InGa4As3Sb2 in Cm, monoclinic by PET-OMAD-S (machine-learned potential) -> volume per atom 26.0 A^3/atom
ScGaAl2SiO8 in Cm, monoclinic by SevenNet-0 (machine-learned potential) -> volume per atom 10.6 A^3/atom
Ga3AsP2 in Cc, monoclinic by r2SCAN -> volume per atom 21.0 A^3/atom
La2ScFeO6 in P-6m2 by PBE (remark: not the ground state) -> volume per atom 14.8 A^3/atom
Cd6SeSTe4 in P3 by r2SCAN -> volume per atom 32.4 A^3/atom
β-SnF2 by PET-MAD-S 1.6 (machine-learned potential) (remark: doubtful: it relaxed to a cell whose proportions differ from the given one's by over 8%) -> volume per atom 18.0 A^3/atom [expt.: volume = 18.11 Å³/atom (diffraction)]
HfIrSi2 in Pmn2_1, orthorhombic by SevenNet-0 (machine-learned potential) -> volume per atom 15.5 A^3/atom
Zn4TeSe2S in P-42m by SevenNet-l3i5 (machine-learned potential) -> volume per atom 24.2 A^3/atom